compound	space group	theory	atomic volume [Å³/atom]	observed
LiAsSe2	R-3m	DFT (PBE)	21.0	LiAsSe2 (Cc): volume 21.74 Å³/atom (100 K, diffraction)